Calculated properties

Calculations on a sheet of γ-InSe (R3m) (3 layers) with hybrid DFT (HSE06) yield an electron affinity of 4.41 eV. Experimentally, InSe (layered, R3m) has an electron affinity of 4.45 eV (few layers).
With PBE+D3, we obtain for an ordered AlP0.5As0.5(11-20) slab (R3m) (thickness t = 9.9 Å) an electron affinity of 4.57 eV.
Calculations on a Sn3Te2(010) slab (P2_1/m) (thickness t = 6.0 Å) with DFT (PBEsol) yield an electron affinity of 4.16 eV.
With HSE06@PBE, we obtain for an aragonite-type lead carbonate(010) slab (thickness t = 7.9 Å) an electron affinity of 2.85 eV.
With PBEsol+D3, we obtain for an ultrathin sheet of ordered InTe0.5Se0.5 (Cm) (1L nanosheet) (remark: doubtful) an electron affinity of 4.11 eV.
Calculations on an ultrathin sheet of ordered GeTe0.625Se0.375 with DFT (PBE) yield an electron affinity of 3.37 eV.
Calculations on a sheet of alpha-GeSe (Pnma) (3 layers) with r²SCAN+rVV10 yield an electron affinity of 3.69 eV. In the lab, GeSe (Pnma) shows an electron affinity of 4.27 eV (ionisation energy less the band gap).
With PBE+D3(BJ), we obtain for an ultrathin sheet of HfSSe (P3m1) (3-layer-thick film) an electron affinity of 5.09 eV.
Calculations on an ultrathin sheet of CdI2-type tin(IV) selenide (1L nanosheet) with HSEsol yield an electron affinity of 5.18 eV. In experiments on SnSe2 (P-3m1), the electron affinity is 5.18 eV (n-type).
Calculations on a CuPt-ordered In0.5Al0.5P(11-20) slab (R3m) (thickness t = 6.0 Å) with PBE+D3(BJ) yield an electron affinity of 4.77 eV.
With DFT (PBEsol), we obtain for a Ga2AlSb3(11-20) slab (P3m1) (thickness t = 8.8 Å) an electron affinity of 3.82 eV.
Calculations on an ordered InP0.5As0.5(11-20) slab (R3m) (thickness t = 10.6 Å) with DFT (PBEsol) yield an electron affinity of 4.16 eV.